Computed values

Calculations on SnPb4Se2Te3 (space group I4mm) with DFT-r2SCAN yield an E_f of -0.5 eV/atom.
Calculations on MoW2ZrSi4 (space group C2/m) with DFT-HSE06 yield a theoretical bandgap of 0.0 eV.
With DFT (LDA), we obtain for ReVS4 (space group Cm) (P = 4 GPa) a DOS within ~0.2 eV of EF of 0.394 states/eV per atom.
With TASK, we obtain for PdAgCsSe2 (space group Imm2) an average electron effective mass of 0.40 m_0.
With DFT-PBEsol, we obtain for AlCo2Nd2 (space group Immm) (P = 5 GPa) a longest center-to-vertex distance in the Co coordination polyhedron of 2.881 Å and a ΔV/V0 of -5.426 %.
With DFT (LDA), we obtain for CoNi3 (space group P-6m2) (+1.5% biaxial strain in the (0001) plane) an average electron speed at the Fermi level of 2.392 10⁵ m/s, a spin polarisation near the Fermi level of -76.24 %, a maximum spin magnetic moment on a single atom of 1.650 Bohr magnetons, a strain energy per atom of 7.143 meV per atom and an average in-plane stress (tensile positive) of 6.982 GPa. In the lab, unstrained CoNi3 (alloy, Fm-3m) shows an ordered moment of 1.9 μB (for Co, neutron diffuse scattering).
Calculations on VMnLi4As3O12 (space group P1) with DFT-r2SCAN yield a Debye temperature derived from elastic moduli of 459.8 K.
Calculations on V4Hf3N7 (space group C2/m) with DFT-HSE06 yield a DOS within ~0.4 eV of EF of 0.146 states/eV per atom.
Calculations on ZrSiS4 (space group I41/amd) (at 2 GPa) with DFT-HSE06 yield an a-axis length of 8.223 Å, a c lattice constant of 7.304 Å, a crystallographic density Dx of 3.329 g/cm^3, a ⟨dNN⟩ of 2.190 Å, a shortest S–neighbor distance in the first coordination shell of 2.100 Å and a longest center-to-vertex distance in the S coordination polyhedron of 2.100 Å.
With PET-MAD-S 1.6 (machine-learned potential), we obtain for ordered Hf0.5Ti0.5Sn2Al3 (space group I-42m) a mean atomic volume of 20 Å³/atom.
Calculations on ZnPdLa (space group Pnma) (+1% [001] uniaxial strain) with DFT-HSE06 yield a DOS within ~0.4 eV of EF of 0.498 states/eV per atom, a strain energy per atom of 0.362 meV per atom and a stress along the uniaxial loading direction (positive for tension) of 0.503 GPa.
With PET-MAD-S 1.6+D3(BJ) (machine-learned potential), we obtain for ordered SiS0.5Se1.5 (space group C2/m) (C2/m configuration, 50% heteroatomic pairs) an E_f of -0.6 eV/atom.
Calculations on CoCa4Se5 (space group R-3m) with DFT-HSE06 yield a maximum spin magnetic moment on a single atom of 2.623 Bohr magnetons.
With optPBE-vdW, we obtain for KBiSTe (space group R3m) an average electron effective mass of 0.18 m_0.
With DFT (LDA), we obtain for Al4Ga2P5As (space group Cm) (remark: doubtful) an average electron effective mass of 0.33 m_0.
Calculations on PbGe3 (space group P-4m2) (+1% (110) biaxial strain) with DFT-r2SCAN yield a mean atomic volume of 27 Å³/atom.
Calculations on Mg2Hg2ZnTe5 (space group I-4m2) (-1% biaxial strain in the (001) plane) with OFR2 yield a directionally averaged hole effective mass (harmonic mean) of 0.225 m_0, a strain energy per atom of 1.006 meV per atom and an average in-plane stress (tensile positive) of -0.438 GPa.
With DFT-r2SCAN, we obtain for Rh8HfIn3 (space group P3m1) a mean atomic volume of 16 Å³/atom.
With OFR2, we obtain for ZrGe5P8 (space group I-4) (remark: doubtful: it includes the strain energy of another functional's geometry) an E_f of 0.0 eV/atom.
Calculations on PrAlH6 (space group R-3m) with DFT-r2SCAN yield an E_f of -0.4 eV/atom.
Calculations on Pd6MnZr (space group P4/mmm) with DFT (LDA) yield a c13 of 174.6 GPa, a c33 of 272.0 GPa, a c44 of 116.6 GPa, a maximum spin magnetic moment on a single atom of 3.809 Bohr magnetons, a magneto-crystalline anisotropy energy per atom (positive values indicate an easy axis) of -0.009 meV per atom and a volumetric magnetocrystalline anisotropy Kmc (positive for easy axis, negative for easy plane) of -0.098 MJ/m³.
With rev-vdW-DF2, we obtain for BaSrSbBr (space group R3m) a theoretical bandgap of 0.9 eV.
With HISS, we obtain for ordered Ga0.5Al0.5As0.75Sb0.25 (space group P3m1) a bulk modulus B of 74 GPa.
With SevenNet-0 (machine-learned potential), we obtain for Zr5Sc (space group Cm) (P = 2 GPa) a mean atomic volume of 23 Å³/atom.